When orthorhombic PdTe2 in Pnnm, #58 is calculated with r2SCAN, the a-axis length is 5.529 angstrom, the unit-cell edge length b is 6.762 angstrom, the unit-cell parameter c is 4.156 angstrom, the crystal density is 7.730 g/cm^3 and the mean nearest-neighbour distance is 2.762 angstrom. As measured, PdTe2 (Cd(OH)2 (C6) type, P-3m1) has a density of 8.33 g/cm³ (single crystal, pycnometry).

We ran r2SCAN on orthorhombic AtCl2Li3 in Imm2, #44 ((001) plane strained biaxially by +1.2%) and found that its a-axis length is 4.274 angstrom, its unit-cell edge length b is 12.80 angstrom, its unit-cell parameter c is 5.482 angstrom, its crystal density is 3.341 g/cm^3, its mean nearest-neighbour distance is 2.455 angstrom and its smallest first-neighbour distance of lithium is 2.368 angstrom.

When AlGa3S6 in P1 is calculated with HSE06, the a-axis length is 6.503 angstrom, the unit-cell edge length b is 6.534 angstrom, the unit-cell parameter c is 7.059 angstrom, the crystal density is 3.197 g/cm^3 and the mean nearest-neighbour distance is 2.239 angstrom.

We ran r2SCAN on rhombohedral PbSSeSn in R-3m, #166 and found that its a-axis length is 4.240 angstrom, its unit-cell parameter c is 41.55 angstrom, its crystal density is 6.731 g/cm^3 and its mean nearest-neighbour distance is 2.973 angstrom.

We ran r2SCAN on TiNb2Mo3 in Cmm2 (+2.4% biaxial strain in the (100) plane) and found that its a-axis length is 3.135 angstrom, its unit-cell edge length b is 4.650 angstrom, its unit-cell parameter c is 13.99 angstrom, its crystal density is 8.492 g/cm^3, its mean nearest-neighbour distance is 2.739 angstrom and its smallest first-neighbour distance of molybdenum is 2.699 angstrom.

When chalcopyrite As2GeMg (under an applied pressure of 1.5 GPa) is calculated with HSE06, the a-axis length is 5.927 angstrom, the unit-cell parameter c is 10.99 angstrom, the crystal density is 4.245 g/cm^3, the mean nearest-neighbour distance is 2.465 angstrom, the smallest first-neighbour distance of magnesium is 2.597 angstrom and the d_max from Mg to its first coordination shell is 2.597 angstrom.

When Ti2C in P-3m1 is calculated with r2SCAN, the a-axis length is 3.059 angstrom, the unit-cell parameter c is 4.917 angstrom, the crystal density is 4.490 g/cm^3, the mean nearest-neighbour distance is 2.112 angstrom and the mean interatomic distance between titanium and its 3 nearest neighbouring atoms is 2.112 angstrom.

When monoclinic GeH2S in Cm, #8 is calculated with r²SCAN+rVV10, the a-axis length is 5.948 angstrom, the unit-cell edge length b is 3.433 angstrom, the crystal density is 2.356 g/cm^3, the mean nearest-neighbour distance is 1.572 angstrom and the lattice angle β of the conventional cell is 106.2 deg.

We ran r²SCAN+rVV10 on GeSc2STe3 in R3m (-0.5% biaxial strain in the (0001) plane) and found that its a-axis length is 3.914 angstrom, its unit-cell parameter c is 41.08 angstrom, its crystal density is 5.276 g/cm^3, its mean nearest-neighbour distance is 2.754 angstrom, its smallest first-neighbour distance of scandium is 2.713 angstrom and its d_max from Sc to its first coordination shell is 2.844 angstrom.

When hexagonal CoGeV in P6_3/mmc, #194 is calculated with r2SCAN, the a-axis length is 4.086 angstrom, the unit-cell parameter c is 5.078 angstrom, the crystal density is 8.256 g/cm^3, the mean nearest-neighbour distance is 2.419 angstrom, the smallest first-neighbour distance of germanium is 2.359 angstrom and the d_max from Ge to its first coordination shell is 2.679 angstrom.

When LaH2Br in R-3m (at 1.5 GPa) is calculated with HSE06+D3, the a-axis length is 3.988 angstrom, the unit-cell parameter c is 30.97 angstrom, the crystal density is 5.159 g/cm^3, the mean nearest-neighbour distance is 2.505 angstrom, the smallest first-neighbour distance of hydrogen is 2.315 angstrom and the d_max from H to its first coordination shell is 2.670 angstrom.

We ran r²SCAN+D3(BJ) on alpha-Bi2Te3 and found that its a-axis length is 4.391 angstrom, its unit-cell parameter c is 31.41 angstrom, its crystal density is 7.605 g/cm^3, its mean nearest-neighbour distance is 3.098 angstrom and its minimum Bi–neighbor distance d_min is 3.059 angstrom. Experiment gives Bi2Te3 (R-3m) a = 4.38, c = 30.36 Å (trigonal, layered) and a density of 7.65 g/cm³ (tellurobismuthite).

When CaC6 in R-3m is calculated with r2SCAN, the a-axis length is 4.329 angstrom, the unit-cell parameter c is 13.38 angstrom, the crystal density is 2.573 g/cm^3 and the mean nearest-neighbour distance is 1.616 angstrom. As measured, it has a = 4.33, c = 13.57 Å (X-ray diffraction).

When monoclinic Ge3O8Zn2 in C2/m, #12 is calculated with r2SCAN, the a-axis length is 9.795 angstrom, the unit-cell edge length b is 5.693 angstrom, the unit-cell parameter c is 4.926 angstrom, the crystal density is 5.880 g/cm^3, the mean nearest-neighbour distance is 1.888 angstrom and the lattice angle β of the conventional cell is 101.5 deg. Experimentally, Ge3O8Zn2 (ordered spinel, P4332) has a density of 5.72 g/cm³ (X-ray density).

We ran r2SCAN on cubic Pt3V in Pm-3m, #221 (under uniaxial strain of +1% in the [111] direction) and found that its a-axis length is 3.905 angstrom, its crystal density is 17.75 g/cm^3, its mean nearest-neighbour distance is 2.749 angstrom, its smallest first-neighbour distance of platinum is 2.749 angstrom, its d_max from Pt to its first coordination shell is 2.772 angstrom and its average Poisson strain is -0.252 %. When unstrained Pt3V (Pm-3m) is measured, a = 3.87 Å (diffraction).

When trigonal Cs6OTe2 in P-3m1, #164 is calculated with r2SCAN, the a-axis length is 8.226 angstrom, the unit-cell parameter c is 6.608 angstrom, the crystal density is 4.583 g/cm^3, the mean nearest-neighbour distance is 3.100 angstrom and the mean interatomic distance between tellurium and its 12 nearest neighbouring atoms is 4.076 angstrom.

We ran r2SCAN on akimotoite (MgSiO3) in R-3 (+1.5% uniaxial strain along [0001]) and found that its a-axis length is 4.722 angstrom, its unit-cell parameter c is 13.74 angstrom, its crystal density is 3.771 g/cm^3, its mean nearest-neighbour distance is 1.814 angstrom, its smallest first-neighbour distance of silicon is 1.767 angstrom and its d_max from Si to its first coordination shell is 1.829 angstrom. Experiment gives unstrained MgSiO3 (akimotoite, R-3) a = 4.744, c = 13.566 Å (298 K). Experiment gives unstrained MgSiO3 (ilmenite, R-3) a density of 3.81 g/cm³.

When tetragonal ordered In0.5Ga0.5BN2 in I-42m, #121 (under uniaxial strain of -0.8% in the [001] direction) is calculated with r2SCAN, the a-axis length is 4.098 angstrom, the unit-cell parameter c is 8.764 angstrom, the crystal density is 5.916 g/cm^3, the mean nearest-neighbour distance is 1.749 angstrom, the smallest first-neighbour distance of boron is 1.666 angstrom and the d_max from B to its first coordination shell is 1.666 angstrom.

We ran r2SCAN on orthorhombic ordered Al1.5Ga0.5CO in Fmm2, #42 (under uniaxial strain of -1.6% in the [010] direction) and found that its a-axis length is 6.549 angstrom, its unit-cell edge length b is 6.521 angstrom, its unit-cell parameter c is 8.495 angstrom, its crystal density is 3.784 g/cm^3, its mean nearest-neighbour distance is 1.910 angstrom and its smallest first-neighbour distance of gallium is 1.904 angstrom.

We ran r2SCAN on rhombohedral BMg in R-3m, #166 and found that its a-axis length is 3.123 angstrom, its unit-cell parameter c is 17.94 angstrom, its crystal density is 2.309 g/cm^3 and its mean nearest-neighbour distance is 2.125 angstrom.

When hexagonal CoIrV in P6_3/mmc, #194 ((0001) plane strained biaxially by +0.75%) is calculated with r2SCAN, the a-axis length is 4.069 angstrom, the unit-cell parameter c is 5.200 angstrom, the crystal density is 13.46 g/cm^3, the mean nearest-neighbour distance is 2.433 angstrom, the smallest first-neighbour distance of vanadium is 2.349 angstrom and the d_max from V to its first coordination shell is 2.685 angstrom.

When orthorhombic Co2Mo in Immm, #71 ((001) plane strained biaxially by +2%) is calculated with r2SCAN, the a-axis length is 2.648 angstrom, the unit-cell edge length b is 3.731 angstrom, the unit-cell parameter c is 7.668 angstrom, the crystal density is 9.373 g/cm^3, the mean nearest-neighbour distance is 2.521 angstrom and the smallest first-neighbour distance of cobalt is 2.521 angstrom.

When hexagonal NiSn in P6_3/mmc, #194 (under uniaxial strain of +1.5% in the [0001] direction) is calculated with r2SCAN, the a-axis length is 3.927 angstrom, the unit-cell parameter c is 5.119 angstrom, the crystal density is 8.619 g/cm^3, the mean nearest-neighbour distance is 2.581 angstrom, the smallest first-neighbour distance of tin is 2.603 angstrom and the d_max from Sn to its first coordination shell is 2.603 angstrom. As measured, unstrained NiSn (NiAs type, P63/mmc) has a = 4.05, c = 5.12 Å.

We ran r2SCAN on Lu3BiSb2O6 in C2/m (remark: doubtful: the k-mesh, or the interpolation on it, may be too coarse) and found that its a-axis length is 5.878 angstrom and its unit-cell edge length b is 10.27 angstrom.